Li4WO5 (P-1): theory against experiment

Band gap. Measurements give 4.12 eV (optical gap, powder, absorption onset in UV-Vis diffuse reflectance). Calculations give 3.53 eV with GGA-PBE, 4.11 eV with r2SCAN+U, 4.89 eV with r2SCANh, 5.09 eV with HSE and 3.98 eV with r²SCAN.